Crystal & Symmetry & System & Functional & Remark & net magnetic moment μ [μ_B/atom] & expt. \\
\hline
triclinic MoS$_6$V$_2$ & P-1, no. 2 & lattice parameters set to V$_2$MoSe$_6$ values & rVV10 & - & 0.17 & - \\
MnCoFe6Pt2Ni6 & Cm & - & DFT-r2SCAN & - & 1.77 & - \\
inverse Heusler CoGeMn$_2$ & - & (001) biaxial strain, ε$_∥$ = -2.25%, ε$_⊥$ = 0 & PBEsol+SOC & - & 0.75 & unstrained CoGeMn2 (F-43m): saturation moment per atom 0.7475 μB (polycrystal, 5 K, SQUID) \\
Mn2CrGeS6 & R3 & +4.5% uniaxial strain along [0001] & HISS & - & 1.08 & - \\
SmFeGe & P4/nmm & - & N12 & - & 1.95 & - \\
orthorhombic CrFeIr$_2$ & Pmmm, no. 47 & (001) plane strained biaxially by +1% & DFT-PBEsol & doubtful & 0.50 & - \\
trigonal Cd$_2$NiO$_3$ & P-3m1, no. 164 & ↑↑↓↓ spin order & DFT-HSE06 & - & 0.00 & - \\
Mo3VS8 & P-6m2 & at 4.5 GPa & r2SCAN+rVV10 & - & 0.07 & - \\
hexagonal Gd$_2$O$_3$ & P6$_3$/mmc, no. 194 & - & DFT-r2SCAN & - & 2.80 & - \\
tetragonal Co$_4$GaSc$_5$ & P4/mmm, no. 123 & [100] axis strained by +2.4%, remaining dimensions unchanged & DFT-r2SCAN & - & 0.16 & - \\
MnNi4Ge6 & I-42m & - & vdW-DF-cx & - & 0.36 & - \\
monoclinic BaCuF$_6$Ni & C2, no. 5 & - & DFT-r2SCAN & - & 0.33 & - \\
cubic Co$_7$Sn & Fm-3m, no. 225 & lattice parameters set to Rh$_7$Sn values & DFT-r2SCAN & - & 1.57 & - \\
tetragonal BaO$_4$Ru & I4$_1$/amd, no. 141 & - & SCAN & - & 0.00 & - \\
monoclinic I$_3$InMn & C2/m, no. 12 & - & DFT-HSE06 & - & 1.00 & - \\
MnPd & P4/mmm & - & EV93 & not the ground state & 2.21 & - \\
tetragonal FePt$_3$ & I4/mmm, no. 139 & (001) plane strained biaxially by -0.75% & DFT (LDA) & - & 0.88 & unstrained FePt3 (disordered fcc, Fm-3m): saturation moment per atom 1 μB (disordered by cold working, low temperature) \\
trigonal Fe$_4$MoTa & P-3m1, no. 164 & (0001) plane strained biaxially by +1.2% & DFT-r2SCAN & - & 1.40 & - \\
tetragonal AsLiMn & P4/nmm, no. 129 & - & DFT-r2SCAN & not the ground state; doubtful: it relaxed to a cell whose proportions differ from the given one's by over 8% & 1.63 & - \\
monoclinic Co$_7$Fe$_2$Pt$_3$ & Cm, no. 8 & (001) plane strained biaxially by -2% & DFT-r2SCAN & - & 1.63 & - \\
tetragonal NiPt$_3$ & P4/mmm, no. 123 & +0.8% [001] uniaxial strain & DFT-PBEsol & - & 0.39 & - \\
Mn3Co4Al & Cmmm & +2.25% biaxial strain in the (001) plane & DFT-r2SCAN & - & 1.53 & - \\
Co3As & Pm-3n & - & PBEsol+SOC & - & 1.01 & - \\
tetragonal MgMn$_4$Se$_2$Te$_3$ & I-4m2, no. 119 & antiferromagnetic order between adjacent (100) planes & DFT-HSE06 & - & 0.00 & - \\